CsY2TlTe4 (P-6m2, No. 187) (under biaxial strain of +1.2% in the (0001) plane) was studied in HSE12, where its theoretical bandgap energy equals 1.9 eV.
Rb2ZnGeSe4 (P4/nbm, No. 125) was studied in HSE, where its theoretical bandgap energy equals 2.4 eV.
CaCdZn2O4 (P3m1) was studied in r2SCAN+rVV10, where its theoretical bandgap energy equals 1.1 eV.
Cu5Zn4In (P4/mmm, No. 123) was studied in r²SCAN, where its theoretical bandgap energy equals 0.0 eV.
V7Ru (I4/mmm) was studied in HSE, where its theoretical bandgap energy equals 0.0 eV.
Within DD-PBE0, Sb2Si3S9 (P63/m) (+2% biaxial strain in the (0001) plane, other dimensions held) is found to have a theoretical bandgap energy of 2.9 eV.
Within PBEsol+DMFT, HfMo2VN4 (Cm) is found to have a theoretical bandgap energy of 0.0 eV.
AlB2-type zirconium diboride (P6/mmm, No. 191) was studied in HSE, where its theoretical bandgap energy equals 0.0 eV.
Sr3MgFe2O9 (P-3m1, No. 164) (under biaxial strain of -3% in the (0001) plane) was studied in HSE, where its theoretical bandgap energy equals 1.3 eV.
Within HSE, MoNbCN (C2/m, No. 12) is found to have a theoretical bandgap energy of 0.0 eV.
Within HSE, Mg2HgO3 (C2/m) is found to have a theoretical bandgap energy of 1.2 eV.
Within GGA-PBEsol, Sc3Zn (Pm-3m) is found to have a theoretical bandgap energy of 0.0 eV.
Within HSE, Mn3Pt2Fe3 (R-3m, No. 166) (remark: not the ground state) is found to have a theoretical bandgap energy of 0.0 eV.
Within HSE, Ga2AlAs2Sb (P3m1, No. 156) is found to have a theoretical bandgap energy of 0.3 eV.
Within HSE, CsNa2VO4 (I-42m, No. 121) is found to have a theoretical bandgap energy of 5.3 eV.
Within AM05, BeCd3S4 (I-42m, No. 121) (+2% uniaxial strain parallel to [110]) is found to have a theoretical bandgap energy of 1.6 eV.
Within GGA-PBEsol, YFe3 (R-3m, No. 166) is found to have a theoretical bandgap energy of 0.0 eV.
Within HSE, Pd7Cd (Fm-3m, No. 225) (under biaxial strain of -2.4% in the (110) plane) is found to have a theoretical bandgap energy of 0.0 eV.
Within r2SCAN0, BaFeS2O8 (P-3m1) (-1.5% uniaxial strain along [0001]) is found to have a theoretical bandgap energy of 5.2 eV.
Within M06-SX, CuInSi2O6 (R3) (-0.5% biaxial strain in the (0001) plane) is found to have a theoretical bandgap energy of 3.0 eV.
Ag2Zn3In3 (R32) was studied in HSE, where its theoretical bandgap energy equals 0.0 eV.
Within B1WC, Cd2Zn2Se3Te (C2, No. 5) (+1% biaxial strain parallel to (001), zero out-of-plane strain) is found to have a theoretical bandgap energy of 1.5 eV.
When unstrained TiSe2 (1T, normal state (1x1x1), P-3m1) is measured, the band gap is 0.08 eV (300 K, ARPES). 1T-titanium diselenide (+1.5% uniaxial strain parallel to [11-20]) was studied in HSE06+D3(BJ), where its theoretical bandgap energy equals 0.0 eV.
Within B1WC, ScY2GaN4 (Cmmm, No. 65) (cell parameters taken from ScIn2GaN4) is found to have a theoretical bandgap energy of 1.3 eV.